* S2 W1 [#194], +1% biaxial strain in the (0001) plane: PBE+D3(BJ) volume 18 Å³ per atom [experiment: unstrained S2 W1 (P63/mmc): volume 17.68 Å³/atom (diffraction)]
* Be1 S1 Te1 Zn1 [#8]: DFT (PBEsol) volume 20 Å³ per atom
* Co2 Ni2 Pd1 [#166], at 5 GPa: EAM (force field) volume 12 Å³ per atom
* Ga1 In1 O3 [#148], +2% biaxial strain in the (0001) plane: SevenNet-l3i5+D3(BJ) (machine-learned potential) volume 12 Å³ per atom [experiment: unstrained Ga1 In1 O3 (P63/mmc): volume 11.42 Å³/atom (diffraction)]
* ilmenite-type NiTiO3, +1.2% biaxial strain in the (0001) plane: PET-OMat-S (machine-learned potential) volume 11 Å³ per atom [experiment: unstrained NiTiO3 (R-3): volume 10.11 Å³/atom (diffraction)]
* Nb1 O8 Ta1 Y2 [#3], at 8 GPa: r2SCAN meta-GGA volume 12 Å³ per atom
* C2 Ge1 Si2 Sn1 [#156]: rev-vdW-DF2 volume 16 Å³ per atom
* Mn3 Ni3 Sn2 [#6], -2.4% uniaxial strain along [100]: DFT (PBE) volume 14 Å³ per atom
* 21R-SiC [#160], +3% uniaxial strain along [1-100]: MEAM (force field) volume 11 Å³ per atom [experiment: unstrained SiC (P3m1): volume 10.33 Å³/atom (diffraction)]
* Pt3NiAl4 [R3]: DFT (PBEsol) volume 14 Å³ per atom
* ordered Ga0.5Al0.5As [#6]: r2SCAN meta-GGA volume 23 Å³ per atom
* WReTe4 [P-6m2], at 3 GPa: rVV10 volume 25 Å³ per atom
* Ag1 Nb1 O3 [#63], -0.5% uniaxial strain along [001]: DFT (PBEsol) volume 12 Å³ per atom [experiment: unstrained Ag1 Nb1 O3 (Pbcm): volume 12.15 Å³/atom (292 K, diffraction)]
* CoAg2Al5 [P-3m1], +1.6% uniaxial strain along [0001]: PET-OMat-S (machine-learned potential) volume 16 Å³ per atom
* LiTiO3 [P4mm]: DFT (PBEsol) volume 11 Å³ per atom
* Nb1 Zr1 [#65]: DFT (PBEsol) volume 19 Å³ per atom
* Ge2 Ni3 Pt1 Si2 [#6], +3.6% biaxial strain in the (100) plane: AM05 volume 14 Å³ per atom
* Ba1 O6 Sr1 Zr2 [#123]: DFT (PBEsol) volume 14 Å³ per atom
* F2 O1 Sb2 Sr2 Ti2 [#139], +1.5% biaxial strain in the (001) plane: PET-OMat-S (machine-learned potential) volume 21 Å³ per atom
* Al2 N4 Ta1 W1 [#156]: DFT (PBEsol) volume 11 Å³ per atom
* ZB InP: DFT (PBEsol) volume 25 Å³ per atom [experiment: volume 25.27 Å³/atom (diffraction)]
* Co3Cu [I4/mmm], +0.8% biaxial strain in the (110) plane: DFT (PBEsol) volume 11 Å³ per atom
* N1 P1 Y2 [#123]: DFT (PBE) volume 19 Å³ per atom
* Al1 Ga2 Sb3 [#156]: PET-OMAD-S (machine-learned potential) volume 29 Å³ per atom